YMg (Pm-3m), on the lattice of YZn by PBEsol => near-Fermi-level density of states (DOS, window half-width ≈ 0.2 eV) 0.961 states/eV per atom, mean Fermi speed 3.190 10⁵ m/s, free-carrier plasma energy averaged over all directions 3.749 eV, product of resistivity and electron mean free path, averaged over directions 12.54 10⁻¹⁶ Ω m²
NiAs-type PtSn, (0001)-plane biaxial strain: -2.4% by CHGNet 0.3.0 (machine-learned potential) (remark: doubtful: it relaxed to a cell whose proportions differ from the given one's by over 8%) => volume per atom 20.4 A^3/atom [measured: unstrained PtSn (P63/mmc): volume 19.91 Å³/atom (diffraction)]
K2PdBr4 (P4/mmm) by WC => electron band mass 0.78 m_0
tetragonal ScAg<sub>4</sub> (I4/m, tetragonal) by vdW-DF-C09 => near-Fermi-level density of states (DOS, window half-width ≈ 0.2 eV) 0.351 states/eV per atom
L12 YPt<sub>3</sub>, biaxially strained by +2% in the (001) plane, cell otherwise fixed by PBEsol => near-Fermi-level density of states (DOS, window half-width ≈ 0.2 eV) 0.724 states/eV per atom, mean Fermi speed 3.907 10⁵ m/s, free-carrier plasma energy averaged over all directions 4.822 eV, ab-plane unscreened plasma frequency 4.791 eV, intraband plasma frequency ω<sub>p</sub> (E ∥ c) 4.885 eV, product of resistivity and electron mean free path, averaged over directions 10.77 10⁻¹⁶ Ω m²
tetragonal ZrWAl<sub>6</sub> (P4/mmm, tetragonal) by EAM (force field) (remark: doubtful: it relaxed to a cell whose proportions differ from the given one's by over 8%) => minimum optical phonon frequency ω<sub>min</sub> at the Γ point (imaginary modes negative) 58.17 cm^-1
tetragonal CdGeP<sub>2</sub> (I-42d, tetragonal), at the lattice parameters of ZnGeP<sub>2</sub> by PBEsol => electron band mass 0.33 m_0
SiSn (P63mc), +2.25% biaxial strain in the (0001) plane, other dimensions held by AM05 => E<sub>strained</sub> − E<sub>unstrained</sub> 11.51 meV/atom, average in-plane normal stress (+ tensile, − compressive) 2.988 GPa